Crystal	System	Functional	Remark	Top optical phonon [cm⁻¹]	experimental value
delta′-LiAl3	-	LDA	without LO-TO splitting	382	-
θ-aluminum oxide	shear strain of +3.38% between the [001] and [010] directions	MACE-MPA-0 (machine-learned potential)	without LO-TO splitting	796	unstrained Al2O3 (corundum, R-3c): highest zone-centre phonon 751 cm⁻¹ (ceramic, Raman backscattering)